Simulation summary

Formula, Space group, Functional, Remark, Result, experiment
rhombohedral Th13Co8Au6Pb13, "R3, no. 146", r²SCAN, -, volume per atom 25.4 Å³/atom, -
Rb2MoTeF5, P1, r2SCAN+U, -, net magnetic moment μ 0.00 Bohr magnetons per atom, -
orthorhombic U2As3, "Pnma, no. 62", PBE, -, highest magnetic moment on any atom 1.71 μ_B; saturation magnetization 0.00 T; absolute DOS spin polarization at EF 0.0 %; energy of the lowest non-ferromagnetic order relative to the ferromagnetic state -4 meV per magnetic atom, -
monoclinic rubidium dihydrogen phosphate, "P2_1, no. 4", r²SCAN, -, volume per atom 13.2 Å³/atom, RbH2PO4 (Fdd2): volume = 13.04 Å³/atom (diffraction)
triclinic Cs4Pb3P4S15, "P1, no. 1", r²SCAN, -, volume per atom 30.3 Å³/atom, -
tetragonal FeRhIr, "P4mm, no. 99", r²SCAN, -, mass per unit volume 14.49 g/cc; formation energy ΔEcp relative to the most competing phases 59 meV atom⁻¹; cohesive energy (E_coh) 5.85 eV per atom; density of states at the Fermi level 0.76 per eV per atom, -
tetragonal Sr2TiMoO6, "I4/m, no. 87", r2SCANh, -, net magnetic moment μ 0.00 Bohr magnetons per atom, -
monoclinic BaCdAu2(CN)6, "C2/m, no. 12", r²SCAN, -, mass per unit volume 3.99 g/cc; cohesive energy (E_coh) 5.17 eV per atom, -
Cr2SiO4, I-42m, r2SCAN+U, -, net magnetic moment μ 0.00 Bohr magnetons per atom, -
monoclinic Li2Mn2O5, "C2/m, no. 12", r2SCAN+U, -, theoretical direct band gap 1.88 eV, -
triclinic TaTe2Br6, "P-1, no. 2", HSE06, -, theoretical direct band gap 1.61 eV, -
monoclinic ReO(PO4), "C2/c, no. 15", r²SCAN, -, net magnetic moment μ 0.00 Bohr magnetons per atom, -
tetragonal ScTiAs, "I4/mmm, no. 139", PBE, -, mass per unit volume 5.16 g/cc; formation energy ΔEcp relative to the most competing phases -43 meV atom⁻¹; cohesive energy (E_coh) 5.12 eV per atom; density of states at the Fermi level 1.02 per eV per atom, -
Ti6ZnTe, Pm-3, r²SCAN, -, volume per atom 16.9 Å³/atom, -
Bi7O5F11, C2, r2SCAN+rVV10, -, net magnetic moment μ 0.00 Bohr magnetons per atom, -
trigonal RbNaCdSe2, "P3m1, no. 156", HSE06, -, theoretical direct band gap 1.64 eV, -
tetragonal TiCr2H6, "I4/mmm, no. 139", r²SCAN, -, net magnetic moment μ 0.67 Bohr magnetons per atom, -
rock-salt TiC, Fm-3m, PBE, -, compression modulus 252 GPa, "bulk modulus = 242.2 GPa (NaCl structure, from elastic constants)"
hexagonal LuMgAu, "P-62m, no. 189", r²SCAN, -, modulus of rigidity (G) 25 GPa; tensile modulus 68 GPa, -
monoclinic Na2HfTeO6, "P2_1/c, no. 14", HSE06, -, E_form -2.11 eV per atom, -
ullmannite-type IrSbS, -, "r2SCAN, on the structure from r2SCAN, of the electrons alone, at long wavelengths", -, n (r²SCAN) 3.821; r2SCAN birefringence 0.000, -
Rb2MnCl5, P4/mmm, PBE+U, -, static dielectric constant 8.2, -
double perovskite Sr2LuTaO6, -, HSE06, -, theoretical direct band gap 5.49 eV, -
orthorhombic TbGaF6, "Imma, no. 74", PBE, 4f moments left out, net magnetic moment μ 0.00 Bohr magnetons per atom, -
HfTaTeI7, P-1, HSE06, -, theoretical VBM–CBM gap 0.65 eV, -
LiCoO2, Pna21, r²SCAN, -, E_form -1.57 eV per atom, "LiCoO2 (R-3m): formation enthalpy = -678.1 kJ/mol (powder, 298 K, high-temperature oxide melt drop solution calorimetry)"
tetragonal CsCuH4, "P4/mmm, no. 123", AFQMC on cohesion (against r2SCAN), -, ΔE_coh (AFQMC − DFT) -0.09 eV per atom, -
cubic LiCuTe, "F-43m, no. 216", r²SCAN, -, net magnetic moment μ 0.00 Bohr magnetons per atom, -
Na2WTcO6, R3, r²SCAN, -, volume per atom 12.5 Å³/atom, -
L10 NiPt, -, r²SCAN, -, mass per unit volume 16.06 g/cc; formation energy ΔEcp relative to the most competing phases -14 meV atom⁻¹; cohesive energy (E_coh) 5.30 eV per atom; density of states at the Fermi level 1.01 per eV per atom, -
rhombohedral Ba4ZrRu3O12, "R-3m, no. 166", r²SCAN, -, E_form -2.44 eV per atom, -
hexagonal SrCaCu, "P-62m, no. 189", r²SCAN, -, volume per atom 31.5 Å³/atom, -